Calculated properties

BaLaZn3In in P3m1 was studied in HSE03, where its V/N equals 28.0 Å³/atom.

antiperovskite SnY3C was studied in r2SCAN meta-GGA, where its calculated E_g equals 0.00 eV.

Within r²SCAN+D3(BJ)-ATM, LaRu2GeP in I4mm is found to have a V/N of 17.7 Å³/atom.

Within DFT-LDA, CaSnTe2 in P4/mmm is found to have a C33 of 131.8 GPa, a C44 of 12.69 GPa, a VRH Poisson's ratio of 0.273, a longitudinal sound speed in the polycrystalline material of 3.882 km/s, a transverse wave speed c_T in a polycrystalline solid of 2.170 km/s and a Θ_D (elastic) of 230.1 K.

CaZnP in C2/m was studied in DFT-LDA, where its E_f equals -0.83 eV per atom.

MgHfO3 in Cmcm was studied in DFT (PBEsol), where its direction-averaged optical dielectric constant equals 4.371 and its zero-frequency electronic refractive index (directional average) equals 2.091.

Within DFT (PBEsol), LaBiO2Se in P2_1/m is found to have a bulk modulus K of 80 GPa.

Y4Sn2N in I4/mmm (on the lattice of Y4Ge2N) was studied in r2SCAN meta-GGA, where its average nearest-neighbor distance ⟨d_NN⟩ equals 2.540 Å and its avg. NN distance at the Sn site (9 neighbors) equals 3.178 Å.

CsAlTe2 in C2 was studied in DFT (PBEsol), where its effective mass of electrons equals 0.83 m_e.

Ti2MoAl5 in Pmm2 was studied in MACE-MPA-0 (machine-learned potential), where its V/N equals 15.6 Å³/atom.

Li2TlSbO4 in I-42m was studied in DFT (PBEsol), where its Θ_D (elastic) equals 208.4 K.

Within r2SCAN meta-GGA, CsRb2MgI5 in Immm (remark: without LO-TO splitting) is found to have a maximum zone-center phonon frequency (no LO-TO splitting) of 199 cm^-1.

Within PET-MAD-S 1.6 (machine-learned potential), Lu2S3 in R-3 is found to have a V/N of 24.5 Å³/atom.

Within HSE06 hybrid DFT, LaHfN2I in P2_1/m (P = 2 GPa) is found to have a calculated E_g of 2.84 eV.

CsMgCl3 in Pm-3m (on the lattice of CsCdCl3) was studied in HSE06 hybrid DFT, where its calculated E_g equals 4.84 eV. Experimentally, unstrained CsMgCl3 (P63/mmc) has a band gap of 8.5 eV.

Within PET-OMat-S (machine-learned potential), CaPtGeSi2 in I4mm is found to have a C44 of 33.96 GPa, a VRH Poisson's ratio of 0.360, a longitudinal sound speed in the polycrystalline material of 4.499 km/s, a transverse wave speed c_T in a polycrystalline solid of 2.105 km/s and a Θ_D (elastic) of 265.3 K.

Mn2AlSi in Immm was studied in HSE06 hybrid DFT (remark: doubtful: it relaxed to a cell whose proportions differ from the given one's by over 8%), where its net magnetic moment μ equals 1.87 Bohr magnetons per atom.

Within r2SCAN meta-GGA, BeCd2Zn2Te5 in Imm2 (remark: without LO-TO splitting) is found to have a maximum zone-center phonon frequency (no LO-TO splitting) of 435 cm^-1.

BaMgB2O5 in C2 was studied in r²SCAN+D3(BJ), where its V/N equals 12.9 Å³/atom.

ZrTi2TaN4 in R3m was studied in rSCAN, where its calculated E_g equals 0.00 eV.

Within PET-OMat-S (machine-learned potential), Ta3MoW2B6 in C2 is found to have a V/N of 10.9 Å³/atom.

Y2GaAl in P4/mmm was studied in r2SCAN meta-GGA, where its mass density equals 4.946 g/cc, its average nearest-neighbor distance ⟨d_NN⟩ equals 3.095 Å, its lattice parameter a equals 3.576 Å, its unit-cell parameter c equals 7.205 Å and its avg. NN distance at the Ga site (8 neighbors) equals 3.085 Å.

Mo2GaC MAX phase ((0001) in-plane biaxial strain of +2%, no out-of-plane cell relaxation) was studied in DFT (PBEsol) (remark: without LO-TO splitting), where its maximum zone-center phonon frequency (no LO-TO splitting) equals 593 cm^-1.

ordered Pd3In1.5Ga0.5Hf in Cmmm was studied in DFT (PBEsol), where its V/N equals 17.0 Å³/atom.

ordered ZrIn0.5Al0.5 in P4/mmm was studied in r2SCAN meta-GGA, where its E_f equals -0.48 eV per atom.

Within BEEF-vdW, CoB in Pnma is found to have a V/N of 7.8 Å³/atom. In experiments on it, the volume is 7.86 Å³/atom (diffraction).

Y5B in R-3m was studied in DFT (PBEsol), where its minimum optical phonon frequency ω_min at the Γ point (imaginary modes negative) equals 35.33 cm^-1.

PtN2 in Pa-3 (-0.75% uniaxial strain along [001]) was studied in r2SCAN meta-GGA, where its E_strained − E_unstrained equals 1.249 meV atom⁻¹ and its tension-positive uniaxial stress equals -5.769 GPa.

CaPb2Br2Cl4 in Cm was studied in vdW-DF-C09, where its bulk modulus K equals 28 GPa.

Within r2SCAN meta-GGA, Mg4Ga2AsPN8 in Pm is found to have an E_f of -0.80 eV per atom.

LuPd4In in F-43m was studied in r2SCAN meta-GGA, where its minimum optical phonon frequency ω_min at the Γ point (imaginary modes negative) equals -64.77 cm^-1.

CdZnSn in P6_3mc was studied in PET-MAD-S 1.6 (machine-learned potential) (remark: without LO-TO splitting), where its maximum zone-center phonon frequency (no LO-TO splitting) equals 155 cm^-1.